{"compound": "Ta2NbTe6", "space_group": "C2/m", "system": "(20-1) surface", "method": "r2SCAN+D4", "surface energy [J/m²]": 0.18}
{"compound": "rhombohedral Li₃MnN₃Sr", "space_group": "R3̄", "experiment": "band gap = 1.11 eV (powder, diffuse reflectance)", "method": "DFT-HSE06", "calculated band gap [eV]": 2.67}
{"compound": "gallium monophosphide", "experiment": "band gap = 2.26 eV (cubic, 300 K)", "method": "HSE06+D3", "calculated band gap [eV]": 2.22}
{"compound": "tetragonal ordered Hf₀.₅Zr₀.₅", "space_group": "P4/mmm", "method": "r2SCAN+rVV10", "shear elastic modulus [GPa]": 41, "Young modulus [GPa]": 108}